DFT results

Calculations on VZnGa2 in I-4m2 with GGA-PBEsol yield a density of states within about 0.2 eV of the Fermi energy of 0.497 states/eV per atom and an average Fermi velocity of 3.639 10⁵ m/s.
In experiments on unstrained Cu2ZnSiS4 (wurtz-stannite, Pmn21), the smallest direct gap is 3.32 eV (300 K). Calculations on orthorhombic copper zinc silicon sulfide (uniaxial [010] strain of +1.5%) with DFT-LDA yield a calculated minimum direct energy gap of 1.616 eV.
Calculations on Ga2GeTe4 in I-4m2 with GGA-PBEsol yield a density of states within about 0.2 eV of the Fermi energy of 0.599 states/eV per atom.
Calculations on Sr2Pd4ZnGe3 in P-4m2 (on the lattice of Sr2Pd4ZnSi3) with SevenNet-0 (machine-learned potential) yield a bulk modulus B of 108 GPa.
With PBEsol+D3, we obtain for Hg2 Mg1 Te6 Zn3 in Pmm2 (under 4 GPa pressure) an average volume per atom of 28.7 A^3/atom.
As measured, PbS (Fm-3m) has a volume of 26.06 Å³/atom (250 K, diffraction). Calculations on lead sulphide in Amm2 with GGA-PBEsol yield an average volume per atom of 28.9 A^3/atom.
With r²SCAN, we obtain for HfNi3Si4 in Pm a density of states within about 0.2 eV of the Fermi energy of 0.372 states/eV per atom.
Calculations on As3 Ga2 In2 Sb1 in P3m1 with HSE (remark: without LO-TO splitting) yield a highest phonon wavenumber at q = 0 (without LO–TO splitting) of 255 cm^-1.